GaAlPSb(11-20) surface (space group P3m1), 6.1 Å film by hybrid DFT (HSE06) → calculated direct band gap 1.427 eV
alpha-cristobalite germanium dioxide(001) surface, 12.6 Å film by HSE06@PBE → calculated direct band gap 4.062 eV; vs experiment: bulk GeO2 (rutile, P42/mnm): optical gap 5.35 eV (direct-allowed transition)
magnesium tin oxide MgSnO2 (space group P21/m), (010) slab, 5.3 Å film by HSE06@PBE → calculated direct band gap 2.392 eV
Al2GeSiO7 (space group Cm), (010) surface, 7.8 Å film by DFT (PBEsol) → calculated direct band gap 2.943 eV
LaSO (space group Cmce) by revPBE → calculated direct band gap 2.019 eV
MgZn3S3Se(11-20) surface (space group R3m), 9.9 Å film by DFT (PBE) → calculated direct band gap 2.289 eV
SiSSe (space group P3m1) by HSE06@PBE → calculated direct band gap 2.220 eV
BiSbSTe2 (space group R3m), 2D sheet, 3 layers by PBE+D3 → calculated direct band gap 0.413 eV
rock-salt RbF (space group Fm-3m) by hybrid DFT (HSE06) → calculated direct band gap 7.505 eV; vs experiment: band gap 10.3 eV (rock salt, mostly low-temperature values)
h-magnesium oxide(11-20) surface (space group P63/mmc), 7.0 Å film by DFT-LDA → calculated direct band gap 3.102 eV; vs experiment: bulk MgO (Fm-3m): band gap 7.8 eV
CuGaBr4 (space group P2/m), sheet, 3 layers by hybrid DFT (HSE06) → calculated direct band gap 1.643 eV
scandium indium oxide ScInO3 (space group R-3), (0001) slab, 4.8 Å film by DFT (PBEsol) → calculated direct band gap 2.194 eV